Simulation summary

Task: estimate the GGA-PBEsol result for InAlO3 (R32, #155).
Answer: volume 10.6 Å³/atom

Experiment gives LiTaO3 (R3c) a volume of 10.57 Å³/atom (293 K, diffraction).
Task: estimate the PET-OMAD-S (machine-learned potential) result for LiNbO3-type LiTaO3.
Answer: volume 10.5 Å³/atom